DFT results

Calculations on RbCd<sub>2</sub>BO<sub>3</sub>Cl<sub>2</sub> [R32] with SevenNet-l3i5 (machine-learned potential) yield an elastic constant C44 of 4.65 GPa, a highest zone-centre vibration of the computed cell of 1175 cm⁻¹, a Poisson's ratio (Hill average) of 0.314, a longitudinal speed of sound in a polycrystal of 3.212 km/s, a transverse speed of sound in a polycrystal of 1.674 km/s and an elastic Debye temperature of 186.1 K.
Calculations on MgGaTlSe<sub>2</sub>Te<sub>2</sub> [C2] (+4.5% shear deformation between [001] and [010]) with PET-MAD-S 1.6 (machine-learned potential) yield a lowest optical phonon at the zone centre (negative if imaginary) of 54.48 cm⁻¹.
Calculations on Cd<sub>4</sub>SnSiO<sub>8</sub> [I-4] with PBEsol yield an elastic constant C13 of 53.12 GPa, an elastic constant C33 of 87.79 GPa, an elastic constant C44 of 21.06 GPa and a Poisson's ratio (Hill average) of 0.423.
Calculations on B11 TiAu [P4/nmm] with HSE06 yield a lowest optical phonon at the zone centre (negative if imaginary) of 106.0 cm⁻¹.
With r2SCAN+SOC, we obtain for HfRu<sub>2</sub>In [Immm] a density of states within about 0.4 eV of the Fermi level of 0.913 states/eV per atom.
With LDA, we obtain for GaAlSTeSe [P1] a formation energy of -0.67 eV/atom.
Calculations on AgGaSe<sub>2</sub> [P4<sub>2</sub>/m] with MACE-MPA-0+D3(BJ) (machine-learned potential) yield a volume of 28.7 Å³/atom. In experiments on AgGaSe2 (I-42d), the volume is 24.26 Å³/atom (diffraction).
With PBEsol, we obtain for EuGe2-type BaSi<sub>2</sub> a volume of 24.4 Å³/atom. Measurements on it find a volume of 25.20 Å³/atom (diffraction).